We ran revPBE on Au4N3Cl3 (C2) (+3% uniaxial strain along [010]) and found that its calculated VBM–CBM gap is 0.49 eV.

We ran PBE+SOC on a sheet of BiSbSTe2 (-1% biaxial strain in its plane) and found that its EA is 4.59 eV.

We ran MACE-MPA-0 (machine-learned potential) on RhAl4 (I4/m, #87) and found that its Voigt–Reuss–Hill shear modulus is 33.74 GPa, its isotropic Young's modulus in the Voigt–Reuss–Hill (VRH) scheme is 93.08 GPa, its C11 is 183.2 GPa, its C12 is 102.2 GPa, its C13 is 103.2 GPa and its C33 is 175.1 GPa.

We ran MS2 on WMoO4 (P-6m2, #187) ((0001) in-plane biaxial strain of -1%) and found that its calculated minimum direct band gap is 1.422 eV.

When 2H-WSe2 ((0001) in-plane biaxial strain of -1.6%) is calculated with GFN1-xTB (tight binding), the ΔE vs. the undeformed cell is 6.258 meV atom⁻¹ and the average in-plane stress (σxx + σyy)/2 (tensile > 0) is -3.409 GPa.

When Si (C2/m, #12) ([100] axis strained by +3.6%, remaining dimensions unchanged) is calculated with PBEsol (remark: doubtful: the gap is so narrow that the bands may be inverted), the mh* (harmonic average over directions) is 0.241 m_0. In the lab, unstrained Si (Fd-3m) shows a hole mass of 0.49 m_e (300 K).

We ran r2SCAN on CsAgF3 perovskite and found that its V/N is 17.5 A^3/atom. Experiment gives CsAgF3 (I4/mcm) a volume of 17.94 Å³/atom (diffraction).

When In2Al2N3Sb (P3m1) is calculated with r2SCAN, the density of states within about 0.2 eV of the Fermi energy is 0.121 states/eV per atom.

We ran PBE+D3(BJ) on Nb2WReS8 (P3m1, #156) and found that its calculated VBM–CBM gap is 0.00 eV.

When BaZrAl8 (C2/m, #12) ([010] axis strained by +3.6%, remaining dimensions unchanged) is calculated with PBEsol, the calculated VBM–CBM gap is 0.00 eV.

We ran HSE06@PBE on a two-dimensional structure of WMoSe4 (ΔL/L0 = +1.5% along the in-plane direction orthogonal to a shortest lattice vector, other dimensions clamped) and found that its EA is 3.32 eV.

We ran PBEsol on GeSi2 (I-4m2, #119) ((001) in-plane biaxial strain of -1%) and found that its cell length a is 3.864 Å, its cell length c is 16.66 Å, its density is 3.438 g/cm3, its mean distance to the closest neighbouring atom is 2.373 Å, its shortest Si–X distance (X in the first shell) is 2.356 Å and its longest Si–neighbour distance in the first coordination sphere is 2.393 Å.